DFT results

Formula	Symmetry	Case	Theory	Remark	Result	observed
Ga₈LaSr	C2/m	-	MACE-MPA-0 (machine-learned potential)	without LO-TO splitting	highest optical phonon frequency at Γ 219 cm-1	-
Sn₂AlNi₉	P4/mmm	-	PBEsol	-	average DOS within approximately ±0.4 eV of the Fermi level 0.966 states/eV per atom	-
NiFe₂B₃	R32	-	PBEsol	-	average DOS within approximately ±0.2 eV of the Fermi level 0.709 states/eV per atom	-
AlMg₈	I4/mmm	-	PET-OMat-S (machine-learned potential)	-	V/N 22.1 Å3/atom	-
Mg₂BaP₂O₈	P3̄	biaxially strained by -2% in the (0001) plane	rSCAN	-	CBM effective mass 0.52 mₑ	-
NaBiS2	Cmmm	-	PBEsol+D3(BJ)	doubtful: it includes the strain energy of another functional's geometry	total-energy difference E − E(ordered I41/amd) -11.96 meV per atom	-
ScInN2	P3m1	-	r2SCAN	-	lattice constant a 3.593 Å; length of lattice vector c 15.95 Å; theoretical density 5.246 g/cm^3; ⟨d_NN⟩ 2.123 Å; shortest N–X distance (X in the first shell) 2.079 Å; longest center-to-vertex distance in the N coordination polyhedron 2.219 Å	-
rock-salt TiC	Fm-3m	+0.5% uniaxial strain along [110]	optB88-vdW	-	average DOS within approximately ±0.2 eV of the Fermi level 0.147 states/eV per atom	-
Ga₂Ru	P4/mmm	-	PBEsol	-	heat of formation -0.31 eV atom⁻¹	Ga2Ru (Fddd): formation enthalpy -123 kJ/mol, or -0.4249 eV/atom (powder, high-temperature direct synthesis calorimetry)
Al₄CoIr₅	P4/mmm	biaxially strained by +0.5% in the (001) plane	PBEsol	-	lattice constant a 2.986 Å; length of lattice vector c 14.89 Å; theoretical density 14.11 g/cm^3; ⟨d_NN⟩ 2.565 Å; shortest Al–X distance (X in the first shell) 2.546 Å; longest center-to-vertex distance in the Al coordination polyhedron 3.025 Å	-
PdCo₂Se₄	P1	P1-ordered	r²SCAN+rVV10	doubtful: it includes the strain energy of another functional's geometry	total-energy difference E − E(ordered C2/m) 28.78 meV per atom	-
Cd7BeS6Se2	P3m1	-	DD-RSH-CAM	-	computed band gap 2.03 eV	-
Nb₁₃CuO₃₃	C2/m	biaxially strained by +3% in the (100) plane	CAM-B3LYP	doubtful: the k-mesh, or the interpolation on it, may be too coarse	computed band gap 5.96 eV	-
Zn₄HgCd₃Se₈	R3m	-	Stillinger-Weber (force field)	without LO-TO splitting	highest optical phonon frequency at Γ 321 cm-1	-
GaIn₂Sb₃	C2/m	-	PBEsol+D3(BJ)	-	average DOS within approximately ±0.4 eV of the Fermi level 0.381 states/eV per atom	-
NiPt₂Fe₃	C2/m	under 9 GPa pressure	PBEsol	-	average DOS within approximately ±0.2 eV of the Fermi level 0.715 states/eV per atom; near-E_F spin polarization -39.46 %; maximum spin magnetic moment on a single atom 2.752 μB	-
CuAgRh₄	Amm2	lattice fixed to that of Co₄AgCu	HISS	-	average DOS within approximately ±0.2 eV of the Fermi level 0.683 states/eV per atom	-
ScRb₃F₆	Fm3̄m	-	PBEsol	-	photon energy at which the absorption coefficient reaches 10 μm⁻¹ 7.429 eV; reflectance at 589 nm 4.013 %; refractive index at 589 nm 1.501; extinction coefficient κ (λ = 589 nm) 0.000; refractive index at 193 nm 1.739; extinction coefficient κ (λ = 193 nm) 0.034	-
Pb₂NiBa	Cmcm	[100] axis strained uniaxially by +1%	vdW-DF3-opt1	-	average DOS within approximately ±0.2 eV of the Fermi level 0.706 states/eV per atom	-
Al₆P₂AsSb₃	P3m1	-	PBEsol+D3(BJ)	-	V/N 24.7 Å3/atom	-
NbBaSbO₆	P312	-	PBEsol	-	CBM effective mass 0.64 mₑ	-
C₄Br₄S₃	P1̄	biaxially strained by -0.75% in the (010) plane	r²SCAN+D3(BJ)-ATM	doubtful	direction-averaged hole mass m_h (harmonic mean) 3.003 mₑ	-
Ir₂MnHf	Fm3̄m	-	r2SCAN	-	net spin moment 1.25 μB per atom	-
SrCsCO₃F	P6̄m2	biaxially strained by -1% in the (112̄0) plane	HSE06+BSE	-	electron–hole binding energy of the lowest direct excitonic state 1.916 eV; index of refraction n at a wavelength of 589 nm accounting for electron-hole attraction 1.695	-
CsMg2Cu2As3	Pmmm	at 1.5 GPa	MACE-MPA-0 (machine-learned potential)	-	V/N 23.4 Å3/atom	-
Al₈Cu₃NiRu₄	Amm2	biaxially strained by +0.5% in the (010) plane	PBEsol	-	average DOS within approximately ±0.4 eV of the Fermi level 0.353 states/eV per atom; E(ε) − E(0) 0.549 meV per atom; half-trace of the in-plane stress tensor (compression negative) 1.436 GPa	-
BiBr₃	P2₁/c	[010] axis strained uniaxially by +1%	r²SCAN+D3(BJ)	-	CBM effective mass 0.67 mₑ	-
TiZr₃O₈	P4̄3m	biaxially strained by +1.2% in the (001) plane	DD-r²SCANH	-	computed band gap 5.50 eV	-
C6H6IP	P21/m	at 1 GPa	r²SCAN+D3(BJ)-ATM	-	direction-averaged hole mass m_h (harmonic mean) 1.985 mₑ	-
C₆H₄BrNO₂	P1̄	under 1.5 GPa pressure	HSE06+D3	-	V/N 10.6 Å3/atom	C6H4BrNO2 (P-1) at ambient pressure: volume 11.70 Å³/atom (100 K, diffraction)
ilmenite-type ZnTiO3	R-3	-	PBEsol	doubtful	CBM effective mass 3.26 mₑ	-
Fe₂TiB₄	Immm	-	r2SCAN	-	near-E_F spin polarization -51.76 %; maximum spin magnetic moment on a single atom 1.881 μB	-